Calculated properties

Q: What does r2SCAN give for trigonal Ca3STe2 [P-3m1, trigonal]?
A: The theoretical direct gap E_g,dir is 2.782 eV.

Q: What does r2SCAN-L give for neutral scandium on the aluminum site in tetragonal Sc9HfAl2 [P4/mmm, tetragonal] (24-atom cell, from the pure elements) (remark: doubtful: it includes the strain energy of another functional's geometry)?
A: The formation energy is 1.5 eV.

Task: estimate the LDA result for the (11-20) facet of trigonal SrInAlGe2 [P3m1, trigonal] (4.4 Å film) (remark: doubtful: it includes the strain energy of another functional's geometry).
Answer: E_surf 0.8 J/m²

Task: estimate the r2SCAN result for an oxygen dopant on a sulfur site (site 2 of 4) in wurtzite-kesterite Ag2ZnSiS4 (1 in 16).
Answer: substitutional energy -1.6 eV

Q: What does HLE16 give for orthorhombic BeCd2O3 [Cmc2_1, orthorhombic]?
A: The theoretical widest band gap in the vicinity of the Fermi level is 2.248 eV and the theoretical occupied-unoccupied gap is 2.248 eV.

Task: estimate the HISS result for cubic Cs2InCrI6 [Fm-3m, cubic] (remark: not the ground state).
Answer: highest spin moment of any atom 3.436 μ_B

Q: What does WC give for the (001) facet of monoclinic Ca4PtAu [C2/c, monoclinic] (5.5 Å film)?
A: The DOS within ~0.2 eV of E_F is 0.560 states/eV per atom.

Q: What does r2SCAN give for neutral chromium on the zinc site (3-fold site) in triclinic CrZnSF5 [P1, triclinic] (32-atom cell)?
A: The cell spin magnetic moment is 14 μ_B and the highest spin moment of any atom is 2.602 μ_B.

Q: What does HSE06 give for a sulfur dopant on an oxygen site in cubic SrIn2O4 [Fd-3m, cubic] (1 in 16)?
A: The theoretical widest band gap in the vicinity of the Fermi level is 2.766 eV and the theoretical occupied-unoccupied gap is 2.766 eV.
Experimentally, undoped SrIn2O4 (orthorhombic, Pnma) has a band gap of 3.67 eV (powder, diffuse reflectance).

Q: What does PBEsol give for tetragonal ScRuCoP2 [I-4m2, tetragonal] (remark: without LO-TO splitting)?
A: The maximum zone-center phonon frequency (no LO-TO splitting) is 521 cm-1.

Q: What does PBEsol give for the (100) facet of tetragonal Rh2In2Sn [P4/mbm, tetragonal] (10.6 Å film)?
A: The E_surf is 1.4 J/m².

Q: What does r2SCAN+D3(BJ) give for a zirconium dopant on a molybdenum site in α-MoB2 [P6/mmm, hexagonal] (25% Zr)?
A: The DOS within ~0.4 eV of E_F is 0.379 states/eV per atom.

Task: estimate the BEEF-vdW result for marcasite-type RuN2.
Answer: DOS within ~0.4 eV of E_F 0.508 states/eV per atom

Task: estimate the PBEsol result for the (100) facet of monoclinic Pd4Au3In2 [C2/m, monoclinic] (8.3 Å film).
Answer: workfunction 4.7 eV

Task: estimate the HSE06 result for Li3Ta3O8N [P1] (middle pair).
Answer: theoretical widest band gap in the vicinity of the Fermi level 4.542 eV and theoretical occupied-unoccupied gap 4.542 eV

Q: What does BEEF-vdW give for a neutral Pt vacancy in NbPt [P4/mmm] (32-atom cell)?
A: The DOS within ~0.4 eV of E_F is 0.714 states/eV per atom.

Q: What does r2SCAN+D4 give for a neutral Ga vacancy (site 4 of 7) in Ga7AlTeSe7 [P3m1] (48-atom cell, from the pure elements)?
A: The formation energy is 3.1 eV.

Task: estimate the HSE12s result for the (10-10) facet of hexagonal NbMnAs [P-62m, hexagonal] (22.3 Å film) (remark: not the ground state).
Answer: DOS within ~0.2 eV of E_F 0.334 states/eV per atom, degree of spin polarisation around E_F 10.31 % and highest spin moment of any atom 4.176 μ_B

Q: What does HSE06 give for hexagonal Nb3MnSe6 [P6_322, hexagonal]?
A: The DOS within ~0.4 eV of E_F is 0.305 states/eV per atom, the degree of spin polarisation around E_F is 41.33 % and the highest spin moment of any atom is 4.497 μ_B.

Q: What does r2SCAN+D3(BJ) give for a vanadium dopant on a zirconium site in monoclinic ZrS3 [P2_1/m, monoclinic] (1 in 8)?
A: The cell spin magnetic moment is 1 μ_B and the highest spin moment of any atom is 1.221 μ_B.

Q: What does HISS give for the (010) facet of monoclinic Y2ScIn3Se6 [C2/m, monoclinic] (12.0 Å film)?
A: The ionization energy is 4.3 eV.

Q: What does HSE06 give for neutral interstitial selenium in tetragonal In3SbSe2 [I4/mmm, tetragonal] (30-atom cell, from the pure elements) (remark: doubtful: it includes the strain energy of another functional's geometry)?
A: The formation energy is 1.4 eV.

Q: What does PBEsol+DMFT give for Bi substituting for Sb in MnSb2O6 [P-31m] (25% Bi)?
A: The maximum long-time d-shell magnetic moment in the paramagnetic phase is 4.875 μ_B and the highest instantaneous on-site magnetic moment of the d electrons is 4.887 μ_B.

Task: estimate the GAM result for triclinic CuWO4 (remark: not the ground state).
Answer: highest spin moment of any atom 0.572 μ_B
In experiments on it, the ordered moment is 0.67 μB (triclinic cuproscheelite, for Cu).

Task: estimate the r2SCAN result for the (001) facet of orthorhombic HfAs [Cmcm, orthorhombic] (17.5 Å film).
Answer: workfunction 3.3 eV

Q: What does PET-MAD-S 1.6+D3(BJ) (machine-learned potential) give for W4MoS6Te4 [Cm] (remark: without LO-TO splitting)?
A: The maximum zone-center phonon frequency (no LO-TO splitting) is 399 cm-1.

Task: estimate the PBEsol+SOC result for tetragonal VCr2 [I4/mmm, tetragonal].
Answer: DOS within ~0.2 eV of E_F 0.496 states/eV per atom

Task: estimate the r2SCAN result for a manganese dopant on a niobium site in trigonal NbS [P-3m1, trigonal] (1 in 18) (remark: doubtful: it includes the strain energy of another functional's geometry).
Answer: substitutional energy 0.4 eV

Task: estimate the PET-OMat-S (machine-learned potential) result for monoclinic Nb2NiPt [C2/m, monoclinic] (remark: doubtful: the cell and its end members may not have kept one structure).
Answer: ΔE_mix vs. Pmma NbPt and Pmma NbNi 9.257 meV/atom

Q: What does MGGAC give for Ti6TlSnC2 [Fm-3m]?
A: The DOS within ~0.4 eV of E_F is 0.852 states/eV per atom.

Q: What does r2SCAN+D3(BJ) give for a two-dimensional crystal of monoclinic SbSeO [C2, monoclinic] (2 layers)?
A: The conduction-band effective mass is 0.67 m₀.

Task: estimate the PBEsol result for Ge substituting for Al in NiCu2Al [P4/mmm] (1 in 8).
Answer: substitutional energy 0.7 eV